At the DFT (PBEsol) level, Ti$_{5}$VCN$_{5}$ (P3m1) (remark: without LO-TO splitting) shows a highest-frequency Γ mode without LO–TO splitting of 683 cm⁻¹. According to HSE06 hybrid DFT, HgCdC$_{4}$N$_{4}$S$_{4}$ (I$\bar{4}$) (uniaxially strained by +3% along [100]) has a computed bandgap energy of 3.56 eV. Experimentally, unstrained HgCdC4N4S4 (I-4) has a band gap of 3.27 eV. At the PET-OMat-S (machine-learned potential) level, tetragonal perovskite barium titanium oxide (under biaxial strain of -2.4% in the (110) plane) shows a volume per atom of 13.0 Å³/atom. In experiments on unstrained BaTiO3 (P4mm), the volume is 12.86 Å³/atom (diffraction). At the DFT (PBEsol) level, Ba$_{2}$AgCuAl$_{6}$ (R$\bar{3}$m) shows an elastic stiffness c33 of 100.7 GPa, an elastic stiffness c44 of 24.82 GPa, an isotropic Poisson ratio (VRH) of 0.276, a longitudinal wave velocity of the polycrystalline aggregate of 4.675 km s⁻¹, a polycrystalline shear wave velocity of 2.600 km s⁻¹ and a Θ$_{D}$ (elastic) of 303.2 K. According to DFT (PBEsol), Co$_{2}$NiMgC (P4/mmm) has a calculated density of 6.773 g/cm³, a mean nearest-neighbour distance of 2.018 Å, a mean interatomic distance between cobalt and its 2 nearest neighbouring atoms of 1.858 Å and a mean interatomic distance between nickel and its 2 nearest neighbouring atoms of 1.890 Å. According to r2SCAN+D4, K$_{4}$Rb$_{2}$Au$_{4}$BrCl (I$\bar{4}$m2) (remark: doubtful: it includes the strain energy of another functional's geometry) has an enthalpy of mixing ΔH$_{mix}$ from the I4/mmm end members Rb$_{6}$Au$_{4}$BrCl and K$_{6}$Au$_{4}$BrCl of 2.310 meV/atom. At the r2SCAN+D4 level, Cs2AlGaF8 (I4/mmm) shows a m$_{e}$* of 0.56 m₀. At the PET-OMAD-S (machine-learned potential) level, ZrWAg (P4/nmm) shows a bulk modulus B$_{0}$ of 148 GPa. At the TPSS level, zinc-blende beryllium sulphide shows a computed bandgap energy of 3.28 eV. In the lab, it shows a band gap of 5.5 eV. At the DFT-LDA level, Zn$_{2}$Sc$_{3}$InO$_{8}$ (R$\bar{3}$m) shows a m$_{e}$* of 0.34 m₀. At the HSE06 hybrid DFT level, zinc germanium arsenide (I$\bar{4}$2d) (constrained to the ZnGeP$_{2}$ lattice) shows a computed minimum direct band gap of 1.555 eV. When unstrained ZnGeAs2 (chalcopyrite, I-42d) is measured, the band gap is 1.15 eV (300 K). According to DFT (PBEsol), calcium titanium oxide (R$\bar{3}$) has a static dielectric constant of 19.1. Experimentally, CaTiO3 (Pnma) has a static permittivity of 167.7 (ceramic, 298 K, at 1 MHz).